Calculated properties

HSEsol predicts that CuAu-I ordered InGaAs2 (P-4m2) has an electronic contribution to the dielectric constant of 11.52, a min. optical phonon freq. (Γ point) of 66 1/cm and a maximum zone-center phonon frequency with LO-TO splitting of 272 1/cm. HSE06 predicts that orthorhombic magnesium germanium nitride (Pna2₁) has a calculated E_g (direct) of 4.14 eV. Measurements on MgGeN2 (Pna21) find a band gap of 4.28 eV (film, optical transmittance).